Computed values

Calculations on intermetallic MoAg (Cmmm, No. 65) (+2% uniaxial strain along [001]) with LAK yield a volume of 18 Å³/atom.
Calculations on HfTiN2 (C2/m) with r²SCAN yield a volume of 11 Å³/atom.
Calculations on SnSi2O6 (C2) with MACE-MPA-0 (machine-learned potential) yield a volume of 15 Å³/atom.
Calculations on intermetallic YZn3 (Fm-3m, No. 225) (at 3 GPa) with PET-MAD-S 1.6 (machine-learned potential) yield a volume of 17 Å³/atom. In the lab, YZn3 (Pnma) at ambient pressure shows a volume of 18.62 Å³/atom (diffraction).
With GGA-PBEsol, we obtain for wurtzite cadmium telluride (P6_3mc, No. 186) (+1% biaxial strain in the (11-20) plane) a volume of 35 Å³/atom. Measurements on unstrained CdTe (F-43m) find a volume of 34.01 Å³/atom (diffraction).
Calculations on intermetallic Li2Ca (Fd-3m, No. 227) with r²SCAN yield a volume of 29 Å³/atom. Experiment gives it a volume of 28.94 Å³/atom (diffraction).
With GGA-PBEsol, we obtain for In2Ga3AlN6 (indium gallium aluminum nitride) (Cm, No. 8) (+1.5% biaxial strain in the (001) plane) a volume of 13 Å³/atom.
With GGA-PBE, we obtain for Heusler LiPd2Ge a volume of 14 Å³/atom.
With PET-OMAD-S (machine-learned potential), we obtain for PbCdTe2 (lead cadmium telluride) (Cm, No. 8) a volume of 30 Å³/atom.
Calculations on ZrTi3O8 (zirconium titanium oxide) (P1, No. 1) (+0.5% biaxial strain in the (001) plane) with SevenNet-l3i5 (machine-learned potential) yield a volume of 13 Å³/atom.
Calculations on Ba2ZrTiO6 (barium zirconium titanium oxide) (Amm2, No. 38) with SevenNet-l3i5 (machine-learned potential) yield a volume of 14 Å³/atom.
Calculations on c-zirconium dioxide (at 6 GPa) with GGA-PBE yield a volume of 11 Å³/atom. Experimentally, ZrO2 (Fm-3m) at ambient pressure has a volume of 10.99 Å³/atom (diffraction).
Calculations on PbAs2O6 (P-31m, No. 162) with GGA-PBEsol yield a volume of 13 Å³/atom.
With BLYP+D3, we obtain for β-gallium selenide (at 1.5 GPa) a volume of 25 Å³/atom. When GaSe (P63/mmc) at ambient pressure is measured, the volume is 24.13 Å³/atom (diffraction).
With SevenNet-l3i5 (machine-learned potential), we obtain for Th3Si2 (P4/mbm) a volume of 26 Å³/atom. In experiments on Th3Si2 (P4/mbm), the volume is 25.50 Å³/atom (diffraction).
Calculations on GaAlSb2 (Cm) (+2% biaxial strain in the (001) plane) with PET-OMAD-S (machine-learned potential) yield a volume of 23 Å³/atom.